We ran GGA-PBEsol on Ga$_2$Al$_3$P$_3$As$_2$ in R3m and found that its volume per atom is 21.3 Å³ per atom.
We ran GGA-PBEsol on Cu3Au-type Mn$_3$Ge and found that its volume per atom is 11.6 Å³ per atom.
When Rh$_3$Pd$_3$Zn$_3$InGa$_2$ in Cmm2 (at 2 GPa) is calculated with HSEsol, the volume per atom is 13.8 Å³ per atom.
When trigonal K2ThBr6 in P-31m, no. 162 (-2% uniaxial strain along [11-20]) is calculated with r2SCAN+D3(BJ), the volume per atom is 39.5 Å³ per atom.
We ran DFT-LDA on InAlSb$_2$ in R3m (+1.5% biaxial strain in the (0001) plane) and found that its volume per atom is 32.0 Å³ per atom.
When SnSi3 in P-6m2 is calculated with PET-MAD-S 1.6 (machine-learned potential), the volume per atom is 23.6 Å³ per atom.
We ran HSE on InGa$_4$Sb$_3$As$_2$ in R3m and found that its volume per atom is 27.7 Å³ per atom.
When TaIr (Pmma) is measured, the volume is 15.47 Å³/atom (diffraction). When TaIr in Cmcm is calculated with PET-OMat-S (machine-learned potential), the volume per atom is 16.6 Å³ per atom.